DFT results

formula  space group  system  functional  remark  computed Eg [eV]  measured
FeCo3S8  R-3, No. 148  (0001) biaxial strain, ε = +2%  LDA  -  0.00  -
AgScO2  R-3m  -  GGA-PBE  -  1.41  optical gap 3.8 eV (powder, diffuse reflectance)
ordered AlP0.5As0.5  R3m, No. 160  +1% (0001) biaxial strain, out-of-plane dimension fixed  PBE0@PBE  -  2.76  -
HfSiCSn  Pmm2, No. 25  -  vdW-DF-cx  -  0.00  -
MgGeO3  R32  +1.6% biaxial strain in the (11-20) plane, other dimensions held  HSE06@PBE  -  4.56  unstrained MgGeO3 (Pbca): optical gap 5.68 eV (polycrystal, 295 K, diffuse reflectance)
In3NAs2  I-4m2, No. 119  -  B3LYP  -  0.00  -
LaY5Al2O12  Cm  +3.38% shear strain between [001] and [010]  HSE06@PBE  -  6.10  -
BaFCl  P4/nmm, No. 129  -  GGA-PBEsol  -  5.22  -
BaZrO2Se  P4/mmm  -  HSE06@PBE  -  3.06  -
InGa3Se3S  P3m1  -2.4% biaxial strain in the (0001) plane  HSE06@PBE  -  1.99  -
SnPbSSe  P3m1, No. 156  -  GW (G0W0@LDA)  -  0.91  -
alpha-CsCl  Pm-3m  -  HSE06@PBE  -  6.49  band gap 8.3 eV (CsCl type, mostly low-temperature values)
WNbSi2  Pmc21, No. 26  -  r²SCAN  -  0.00  -
NaLaAsI  P4/mmm, No. 123  -  LDA  doubtful: the gap is so narrow that the bands may be crossed or inverted  0.06  -
CoNi3O4  Cmmm, No. 65  under uniaxial strain of +3% in the [001] direction  AM05  -  0.00  -
MgCdZn2O4  P3m1  +1.5% biaxial strain in the (11-20) plane  PBE0@PBE  -  2.70  -